Calculated properties

Ta4GaB [P4/mcc] by DFT-r2SCAN => compression modulus 223 GPa
InAlS3 [P61] by G0W0 with the Bethe-Salpeter equation (from r2SCAN) (remark: estimated for the indirect exciton, with the direct one at 3.66 eV) => calculated G0W0+BSE optical gap 3.58 eV
(110)-oriented Co21Ga2B6 surface [Fm-3m] by DFT-r2SCAN => E_surf 2.49 J m-2
BiAsS3 [Pnma] by r2SCAN, of the electrons alone, at long wavelengths => refractive index n 3.281, birefringence 0.052
(001)-oriented Bi3SbSe6 surface [P2_1/m] by r2SCAN+D4 => E_surf 0.26 J m-2
(110)-oriented ordered InAs0.875P0.125 surface [F-43m] by DFT-r2SCAN (remark: on the In4As3P side of (110), C next to In, H to As) => r²SCAN barrier height ΔE‡ for dissociating adsorbed CH4 1.98 eV, r2SCAN CH4(g) dissociative chemisorption barrier 1.874 eV, r2SCAN dissociative adsorption energy of CH4 (adjacent fragments) 0.97 eV, r2SCAN transition-state energy for CH4 dissociation 1.87 eV
Ag16Cd8Si7CS32 [Cm] by r2SCANh => calculated SOC-corrected band gap 2.06 eV, calculated density 4.58 g/cm³, E_hull (compound itself excluded from the hull) 32 meV per atom
Ra3Zr2O7 [I4/mmm] by DFT-r2SCAN => net spin moment 0.00 μB/atom
NbRhGe [Pnma], (210) surface by DFT-r2SCAN (remark: on (210), O next to Nb, H to Nb and Rh) => r²SCAN barrier height ΔE‡ for dissociating adsorbed H2O 0.67 eV, r2SCAN transition-state energy for H2O dissociation -0.28 eV, r2SCAN dissociative adsorption energy of H2O (adjacent fragments) -1.93 eV
YSb3Se6 [P2_1/m] by DFT-r2SCAN => calculated density 5.35 g/cm³, E_hull (compound itself excluded from the hull) 14 meV per atom, atomization energy per atom 3.44 eV per atom
YSeF [Cmcm] by DFT-r2SCAN => compression modulus 59 GPa
TaRu2Pt [P4/mmm] by DFT-r2SCAN => average volume per atom 14.8 Å^3/atom
HfNbC2 [R-3m], (10-14) surface by r2SCAN+rVV10 => workfunction 3.64 eV
Y18Cu6SnSi5S42 [R3] by r2SCANh => E_form -1.79 eV per atom
In3AlP4 [P-43m] by DFT-HSE06 => calculated minimum direct band gap 2.02 eV, calculated SOC-corrected band gap 1.99 eV [experimental value: In3AlP4 (alloy, P63mc): band gap 2.05 eV (nanostructure, 300 K, cathodoluminescence)]
Hg8Zn3MoTe12 [P1] by r2SCAN+rVV10 => average volume per atom 32.6 Å^3/atom
Y3Pd7As4 [C2/m] by DFT-r2SCAN => net spin moment 0.00 μB/atom
In5Bi2Te [I4/mcm], (101) surface by r2SCAN+rVV10 (remark: perhaps lowered by a distortion) => E_surf 0.44 J m-2
(10-10)-oriented Ag2GaAlO4 surface [P-3m1] by r2SCAN+rVV10 => semilocal EA 4.37 eV, semilocal ionisation potential IP = E_vac − EV 5.86 eV
MnNi7As2 [I4/mmm], (101) surface by DFT-r2SCAN => workfunction 4.48 eV
Li2PtSn2 [I4_1/amd] by r2SCAN+rVV10 => elongation of the Wulff shape 1, ECS flatness 1.128, percentage of total facet area from the dominant form in the equilibrium morphology 31 %, mean specific surface energy of the Wulff polyhedron 0.91 J m-2, nanoparticle formation energy (size 5 nm) -0.434 eV per atom, sphericity (Wulff construction) 0.95
alpha-BaZr(PO4)2 by DFT-HSE06 => calculated minimum direct band gap 6.21 eV
clinoenstatite (MgSiO3), Li interstitial (Li(i)) by r2SCAN, against HSE06's band edges => donor transition level below the conduction band minimum 1.17 eV, deepest defect energy level (above the VBM or below the CBM, whichever is closer) 1.17 eV
C40 TaGe2 by DFT-r2SCAN => calculated density 11.26 g/cm³, E_hull (compound itself excluded from the hull) 26 meV per atom, atomization energy per atom 5.44 eV per atom, density of states at the Fermi level 0.39 per eV per atom [experimental value: density 11.392 g/cm³ (CrSi2 type, X-ray density)]
Ti4AlSi7 [Pmm2] by DFT-r2SCAN => net spin moment 0.00 μB/atom
La6TeO12 [R-3] by DFT-r2SCAN => net spin moment 0.00 μB/atom
Ca8Mg8(AsO4)7(SeO4)F8 [C2] by r2SCANh => calculated density 3.81 g/cm³, E_hull (compound itself excluded from the hull) 26 meV per atom
CsBiTe2 [R-3m] by DFT-r2SCAN => net spin moment 0.00 μB/atom
FeCo6 [R-3] by DFT-r2SCAN => G-modulus 82 GPa, Young's modulus E 218 GPa
Ag8Al7BO16 [P1] by r2SCANh => E_form -2.06 eV per atom
(10-11)-oriented TaN surface [P6_3/mmc] by DFT-r2SCAN => E_surf 1.37 J m-2
(1-11)-oriented Bi24NbSb7S48 surface [P1] by r2SCAN+rVV10 => E_surf 0.40 J m-2